Simulation summary

At the r2SCAN+U level, CeMgInBr6 (P-31c) shows a cell volume per atom of 36.0 Å^3/atom. According to DFT (r2SCAN), Ba$_2$BiCu$_4$O$_8$ (No. 65) has a cell volume per atom of 13.8 Å^3/atom. At the DFT (r2SCAN) level, Li$_3$Sc$_2$HfS$_6$ (No. 12) shows a cell volume per atom of 17.7 Å^3/atom. At the r2SCAN+rVV10 level, Y2BiAs (R-3m) shows a cell volume per atom of 27.6 Å^3/atom. According to r2SCAN+rVV10, CsHgPaCl$_6$ (No. 163) has a cell volume per atom of 35.6 Å^3/atom. According to DFT (r2SCAN), Sr$_2$BiGaO$_6$ (No. 87) has a cell volume per atom of 13.0 Å^3/atom. According to DFT (r2SCAN), Na$_2$BeS$_2$ (No. 72) has a cell volume per atom of 18.3 Å^3/atom. According to DFT (r2SCAN), UPt$_4$Ge$_{12}$ (No. 204) has a cell volume per atom of 18.9 Å^3/atom. At the r2SCAN+U level, MnTiO$_3$ (No. 2) shows a cell volume per atom of 11.2 Å^3/atom. Experiment gives MnTiO3 (R-3) a volume of 10.89 Å³/atom (diffraction). At the DFT (r2SCAN) level, Ba$_2$CuZn (No. 38) shows a cell volume per atom of 34.8 Å^3/atom. According to DFT (r2SCAN), Sr$_2$RuGa$_3$ (No. 194) has a cell volume per atom of 21.6 Å^3/atom. According to r2SCAN+rVV10, C11H9ClCuN9 (P21/m) has a cell volume per atom of 10.1 Å^3/atom. At the r2SCAN+U level, Sr$_3$Mn$_2$O$_6$ (No. 167) shows a cell volume per atom of 13.3 Å^3/atom. According to DFT (r2SCAN), CaFeNiAs2 (I-4m2) has a cell volume per atom of 17.4 Å^3/atom. According to DFT (r2SCAN), Pd$_3$Pt$_7$Cu$_2$ (No. 10) has a cell volume per atom of 14.9 Å^3/atom. According to DFT (r2SCAN), MgCo2B2 (Fddd) has a cell volume per atom of 10.8 Å^3/atom. According to r2SCAN+rVV10, Tl2TcCl6 (P-3m1) has a cell volume per atom of 25.5 Å^3/atom. At the r2SCAN+rVV10 level, Rb3CrPu2Se6 (C2/m) shows a cell volume per atom of 29.4 Å^3/atom. At the DFT (r2SCAN) level, SrPt$_2$Al$_3$ (No. 12) shows a cell volume per atom of 19.1 Å^3/atom. According to DFT (r2SCAN), Li$_3$Cu$_2$Ge$_2$ (No. 166) has a cell volume per atom of 13.5 Å^3/atom. At the r2SCAN+rVV10 level, Fr4HfTe4 (I-42m) shows a cell volume per atom of 52.0 Å^3/atom. At the r2SCAN+rVV10 level, Eu$_4$Cl$_9$ (No. 15) shows a cell volume per atom of 25.9 Å^3/atom. At the r2SCAN+rVV10 level, RbUSe$_2$F (No. 11) shows a cell volume per atom of 29.3 Å^3/atom. At the DFT (r2SCAN) level, AuAsOS (No. 4) shows a cell volume per atom of 23.0 Å^3/atom. At the r2SCAN+rVV10 level, CsSb$_4$O$_6$Cl (No. 191) shows a cell volume per atom of 22.6 Å^3/atom. According to r2SCAN+rVV10, Y6PtGe2Se3 (C2/m) has a cell volume per atom of 24.6 Å^3/atom. At the r2SCAN+rVV10 level, Sr$_2$Ag$_4$SnBi$_3$ (No. 115) shows a cell volume per atom of 27.1 Å^3/atom. According to r2SCAN+rVV10, MgSe (R-3m) has a cell volume per atom of 29.1 Å^3/atom. According to DFT (r2SCAN), Ir$_2$TiGe (No. 139) has a cell volume per atom of 14.4 Å^3/atom. At the DFT (r2SCAN) level, Yb2Mn12P7 (P-6) shows a cell volume per atom of 14.1 Å^3/atom. At the r2SCAN+rVV10 level, Eu$_3$O(OH)$_4$ (No. 164) shows a cell volume per atom of 12.9 Å^3/atom. At the r2SCAN+U level, AgFeO$_2$ (No. 15) shows a cell volume per atom of 12.3 Å^3/atom. In experiments on AgFeO2 (R-3m), the volume is 12.39 Å³/atom (diffraction).